First-principles data

| Formula | Space group | System | expt. | Method | Remark | Result |
|---|---|---|---|---|---|---|
| ScInTe$_3$ | Cmc2$_1$ | - | - | r2SCAN | - | theoretical smallest direct gap 0.97 eV |
| Pr4SiSe3 | I4/mmm | - | - | r2SCAN+rVV10, for the best-conducting or the mean polarisation | above a zero of ε1 at 1.47 eV that is too damped to count | lowest plasmon energy ħω_p (highest-conductivity or averaged polarization) 14.31 eV |
| Ag2InGaO4 | P-3m1 | - | - | r2SCANh | - | theoretical bandgap 1.63 eV |
| BaPd$_5$P$_3$ | Cmcm | (010) surface | - | r2SCAN | - | work function 4.34 eV |
| Nb2AuAl3 | P63/mmc | - | - | r2SCAN, from the Fermi surface | - | ⟨ω$_p$⟩ 2.54 eV |
| ordered Mg$_{0.25}$Hg$_{0.25}$Cd$_{0.5}$S | I$\bar{4}$2m | - | - | phonons at Γ and the response to a field (r2SCAN+rVV10) | - | low-frequency dielectric constant used as input to AMSET 10.0; effective polar phonon energy 28 meV |
| monocalcium aluminate | P2$_1$/m | - | CaAl2O4 (P21/c): volume 12.76 Å³/atom (diffraction) | PBEsol | - | atomic volume 10.3 A^3/atom |
| CuGaTeS | Cc | temperature: 300 | - | Boltzmann equation in the hybrid HSE06 | - | orientationally averaged κ$_{ph}$ at room temperature from the BTE with HSE06 force constants 6.95 W m⁻¹ K⁻¹; LTC in the most thermally resistive direction at room temperature from the phonon Boltzmann equation at the HSE06 level 5.93 W m⁻¹ K⁻¹; ratio of largest to smallest principal lattice thermal conductivity at room temperature from the phonon Boltzmann equation at the HSE06 level 1.37; mean frequency-normalised phonon linewidth at room temperature from HSE06 Boltzmann transport 2.23 %; wave-like tunneling fraction of κ$_L$ at room temperature from the Boltzmann transport equation with HSE06 1.19 % |
| SrCuScTe$_3$ | Cmcm | - | - | perturbation theory (r2SCAN) | - | ε$_∞$ (AMSET input) 9.9 |
| Ba2MnS3 | Pnma | temperature: 300, mass of: S, mass: 127.6 | - | Boltzmann equation in r2SCAN+rVV10, with S's mass set to 127.6 | without scattering by spins | r2SCAN lattice thermal conductivity κ$_{lat}$ in the b direction at room temperature from the Boltzmann transport equation with one element's mass altered 2.89 W m⁻¹ K⁻¹; r²SCAN Boltzmann transport lattice thermal conductivity κ$_{lat}$ along c at room temperature with an artificial mass for one element 1.46 W m⁻¹ K⁻¹ |
| Nb$_3$SBr$_4$Cl$_3$ | P3m1 | - | - | HSE06 | - | theoretical smallest direct gap 1.61 eV |
| MgGe(BO$_3$)$_2$ | R$\bar{3}$ | - | - | r2SCAN | - | LTC in the direction of easiest heat flow at room temperature from the phonon Boltzmann equation at the r2SCAN level 22.30 W m⁻¹ K⁻¹ |
| RbPt$_4$Sn$_{12}$ | Im$\bar{3}$ | (301) surface | - | r2SCAN | - | surface formation energy 0.68 J/m2 |
| chalcopyrite silver gallium sulfide | I$\bar{4}$2d | - | - | r2SCAN+rVV10 | - | theoretical Kane energy parameter of the lowest vertical band-to-band transition 2.15 eV |
| Rb$_4$HfO$_4$ | P$\bar{1}$ | - | - | HSE06 | - | theoretical bandgap 4.09 eV |
| Fe$_2$Co$_2$Ge | R$\bar{3}$m | (0001) surface | - | r2SCAN | - | surface formation energy 2.15 J/m2 |
| La$_3$MgO | Pm$\bar{3}$m | (111) surface | - | r2SCAN+rVV10 | - | surface formation energy 1.10 J/m2 |
| BaAgIn$_4$ | Cmcm | - | - | PBEsol | - | G 23 GPa; Young modulus 59 GPa |
| CsNdZnTe$_3$ | Cmcm | (041) surface | - | r2SCAN+rVV10 | - | surface formation energy 0.39 J/m2 |
| BiAsS$_3$ | P2$_1$/c | - | - | a photodiode's simulation (drift-diffusion, with HSE06's gap and carriers and r2SCAN's spectrum) | - | efficiency-bandwidth product 0.00 GHz; quantum efficiency at a wavelength of 980 nm 0.00 % |
| CaTi$_2$SnO$_6$ | Pmn2$_1$ | - | - | r2SCAN with the gap of HSE06, with independent particles | - | extinction coefficient k of the film at 633 nm 0.00; film RI at 633 nm 2.53 |
| GdCuO3 | R-3c | - | - | HSE06, on the structure from r2SCAN+U | - | clamped-ion dielectric permittivity ε(∞) 9.49 |
| ordered CuBSe$_{1.5}$S$_{0.5}$ | C2 | - | - | TASK | - | theoretical TASK lowest direct band gap minus fundamental band gap 0.00 eV |
| AgPt$_2$Se$_4$ | P2/m | - | - | r2SCAN+rVV10 | - | calculated density 8.79 g/cm3; ΔE vs. competing phases 32 meV per atom; cohesive energy E$_c$ 4.09 eV per atom |